## CaCoGe (space group P4/nmm)
DFT (r2SCAN) results
incompressibility: 65 GPa

## ordered Ga0.75Al0.25N (space group P-43m)
DFT (r2SCAN) results
incompressibility: 200 GPa

## Ba2BS6 (space group P2_1/c)
r2SCAN+rVV10 results
incompressibility: 32 GPa

## Ba7PbCu4Ir4O24 (space group P2)
r2SCAN+U results
incompressibility: 121 GPa

## Na4Li2PtAs4 (space group P4/mnc)
r2SCAN+rVV10 results
incompressibility: 52 GPa

## Sr10GaGe5 (space group I422)
DFT (r2SCAN) results
incompressibility: 31 GPa

## TiSiS (space group P4/nmm)
DFT (PBEsol) results
incompressibility: 145 GPa

## CsCl-type LiHg (space group Pm-3m)
DFT (r2SCAN) results
incompressibility: 36 GPa

## CdZnS2 (space group Pna21)
DFT (r2SCAN) results
incompressibility: 69 GPa

## Li3CuMgBeAl4Se2S8 (space group P1)
DFT (r2SCAN) results
incompressibility: 57 GPa

## ordered Ba0.5Sr0.5Ge0.5Si1.5 (space group Pnma)
DFT (r2SCAN) results
incompressibility: 37 GPa

## orthorhombic cesium molybdate
r2SCAN+rVV10 results
incompressibility: 26 GPa

## BaMn2Co4Ge2 (space group P4/mmm)
DFT (r2SCAN) results
incompressibility: 75 GPa

## Mg5Bi2Te2 (space group P-3m1)
r2SCAN+rVV10 results
incompressibility: 28 GPa

## wurtzite MgSe (space group P63mc)
DFT (r2SCAN) results
incompressibility: 50 GPa
experiment: MgSe (Fm-3m): bulk modulus 62.8 GPa (powder, energy-dispersive X-ray diffraction under pressure)

## K7Tl3Hg9MoS20 (space group C2)
r2SCAN+rVV10 results
incompressibility: 24 GPa

## Sr3GeI2 (space group C2/m)
r2SCAN+rVV10 results
incompressibility: 24 GPa

## MgGaP12ON21 (space group P2_1/m)
r2SCAN+rVV10 results
incompressibility: 162 GPa

## D019 yttrium trialuminide (space group P6_3/mmc)
DFT (r2SCAN) results
incompressibility: 74 GPa

## Be2B2PN5 (space group C2)
DFT (r2SCAN) results
incompressibility: 287 GPa

## Ca6RuPd2 (space group P-62m)
DFT (r2SCAN) results
incompressibility: 43 GPa

## GdNiO3 (space group Pnma)
r2SCAN+U results
incompressibility: 184 GPa

## K2Hg3S4 (space group Pbcn)
r2SCAN+rVV10 results
incompressibility: 30 GPa

## cubic cobalt(II,III) oxide
r2SCAN+U results
incompressibility: 220 GPa
experiment: bulk modulus 190.5 GPa (polycrystal, 295 K, resonant ultrasound spectroscopy)

## In7Cl9 (space group Pa-3)
r2SCAN+rVV10 results
incompressibility: 20 GPa

## MnSnTe2 (space group R-3m)
r2SCAN+rVV10 results
incompressibility: 50 GPa

## Nb7SeS (space group C2/m)
DFT (r2SCAN) results
incompressibility: 132 GPa

## tetragonal BiOI (space group P4/nmm)
r2SCAN+rVV10 results
incompressibility: 37 GPa

## CaMn2AsN (space group Cmcm)
DFT (r2SCAN) results
incompressibility: 74 GPa

## Ta2PtSe7 (space group C2/m)
r2SCAN+rVV10 results
incompressibility: 40 GPa

## β-CdP2 (space group P43212)
DFT (r2SCAN) results
incompressibility: 62 GPa

## BiScTe3 (space group R3m)
DFT (r2SCAN) results
incompressibility: 23 GPa